Computed values

lanthanum aluminum germanide (LaAl$_2$Ge$_2$) (P$\bar{3}$m1, No. 164), -1.5% (0001) biaxial strain
functional: PBE
remark: without LO-TO splitting
top optical phonon: 291 cm⁻¹

WSSe (P$\bar{6}$m2, No. 187), -0.8% (0001) biaxial strain
functional: GFN1-xTB (tight binding)
remark: without LO-TO splitting
top optical phonon: 449 cm⁻¹
experiment: WSSe (Janus 2H-type monolayer, P3m1): highest zone-centre phonon = 423 cm⁻¹ (monolayer, 10 K, Raman)

SnGe2SiO8 (P2)
functional: PBE
remark: without LO-TO splitting
top optical phonon: 774 cm⁻¹

magnesium mercury zinc telluride (MgHg$_2$ZnTe$_4$) (Pmm2, No. 25)
functional: SevenNet-0 (machine-learned potential)
remark: without LO-TO splitting
top optical phonon: 231 cm⁻¹